Benchmark for μ-Mo6Co7

Volume
- calculated, DFT (PBEsol): 12.26 Å³/atom
- calculated, DFT (r2SCAN): 12.83 Å³/atom
- calculated, hybrid DFT (HSE06): 13.12 Å³/atom
- calculated, SevenNet-l3i5 (machine-learned potential): 12.78 Å³/atom
- calculated, MACE-MPA-0 (machine-learned potential): 12.6 Å³/atom
- calculated, DFT (PBE): 12.71 Å³/atom
- calculated, r²SCAN+rVV10: 12.72 Å³/atom
- calculated, PET-OMat-S (machine-learned potential): 12.64 Å³/atom
- calculated, SevenNet-0 (machine-learned potential): 12.77 Å³/atom
- calculated, EAM (force field): 13.62 Å³/atom
- expt.: 12.90 Å³/atom (diffraction)

Lattice constant c
- calculated, DFT (PBEsol): 25.13 Å
- calculated, DFT (r2SCAN): 25.56 Å
- expt.: 25.617 Å (rhombohedral, X-ray diffraction)

Lattice constant a
- calculated, DFT (PBEsol): 4.688 Å
- calculated, DFT (r2SCAN): 4.755 Å
- expt.: 4.77 Å (μ hR13)
- expt.: 4.762 Å (rhombohedral, X-ray diffraction)
- expt.: 4.767 Å (W6Fe7 type (D8_5), ideal composition, hexagonal axes, X-ray diffraction)